| crystal | symmetry | case | functional | remark | result | measured |
|---|---|---|---|---|---|---|
| Be₃ZnSTe₃ | #160 | - | RPBE | doubtful | single-crystal elastic constant C44 31.41 GPa | - |
| PbZrO₃ | #38 | - | PBE | - | atomic volume 15.0 Å^3/atom | volume 14.36 Å³/atom (diffraction) |
| ordered W₀.₅Mo₀.₅SSe | #6 | neutral Mo_W (next to 4 S and 2 Se), 24 atoms per supercell | HSE06@PBE | doubtful: the step to a band edge, which was taken from another method's bands, may not hold here | calculated largest eigenvalue gap in the neighborhood of the Fermi level 1.248 eV; calculated occupied-unoccupied gap 1.248 eV | W0.5Mo0.5SSe (alloy, P63/mmc): optical gap 1.74 eV (nanostructure, UV-Vis absorbance) |
| CsInO₂ | #194 | - | PBEsol | - | atomic volume 16.7 Å^3/atom | - |
| AlSnN₂Br | - | thin (100)-oriented layer, film thickness ~7 Å, plane indexed on the ordered lattice, Cl replacing the outermost Br atoms | PBEsol | - | work function 5.40 eV | - |
| rock-salt SnSe | - | (001) facet, 15.0 Å thick film | r2SCAN | - | average nearest-neighbour interatomic distance 2.845 angstrom; slab thickness d between the centres of the outermost atoms 11.84 angstrom; minimum interatomic distance 2.804 angstrom | - |
| tungstenite (WS₂) | #194 | F_S, 1-in-16 doping, with +2.4% equibiaxial strain parallel to (0001) | PBE+D3(BJ) | - | unit cell dimension a 3.229 angstrom; unit-cell edge length c 12.00 angstrom; mean distance between the dopant and its 3 nearest neighbours 2.343 angstrom; relative change in mean atomic volume -0.426 % | - |
| 1T-HfSe2 | P-3m1 | sheet, 4 layers | LDA | - | cleavage energy Ecl 0.25 J/m^2 | - |
| Cu₆Te₂SSe₃ | #156 | - | PBE+D3(BJ) | - | atomic volume 20.6 Å^3/atom | - |
| Sc₄CdPb | #187 | (11-20) facet, 5.0 Å thick film | PBE | - | DOS near EF (about ±0.2 eV) 1.845 states/eV per atom | - |
| θ-Al₂O₃ | - | (110) facet, 8.6 Å thick film | r2SCAN | - | ionization potential 6.75 eV | - |
| In₂PN | #115 | neutral V_N, vs. pure elements, 32 atoms/cell | PBE | - | formation energy E_f 0.45 eV | - |
| CaScPt₄ | #216 | neutral Ca_Sc, vs. pure elements, 24 atoms/cell | MACE-MPA-0 (machine-learned potential) | - | formation energy E_f -0.27 eV | - |
| ordered Hf₀.₂₅Zr₀.₂₅Ti₀.₅GeSi | #5 | - | PET-OMAD-S (machine-learned potential) | - | atomic volume 15.8 Å^3/atom | - |
| zinc-blende GaP | F-43m | (110) surface, 9.7 Å film | PBEsol | - | ionization potential 5.36 eV | ionisation energy 6.01 eV ((110) face) |
| Cs2Ga2Br3Cl3 | Fmm2 | (110) surface, 11.3 Å film | HSE06 | - | calculated smallest valence-to-conduction band gap at the same k-point 1.783 eV | - |